* ScInBiO2 in I4mm, tetragonal: HSE06 hybrid DFT frequency of the lowest Γ-point optical mode (negative values denote imaginary frequencies) -35.11 cm^-1
* CuAl4InO8 in R3m, rhombohedral: r2SCAN meta-GGA frequency of the lowest Γ-point optical mode (negative values denote imaginary frequencies) 86.30 cm^-1
* CaTeF6 in C2/m, monoclinic: r2SCAN meta-GGA ΔEf -2.9 eV/atom
* BiNbO4 in C2/c, -1% biaxial strain in the (001) plane: LC-ωPBE (remark: without LO-TO splitting) maximum zone-center phonon frequency (no LO-TO splitting) 799 cm^-1; vs experiment: unstrained BiNbO4 (Pnna): highest zone-centre phonon = 894 cm⁻¹ (powder, Raman scattering at room temperature)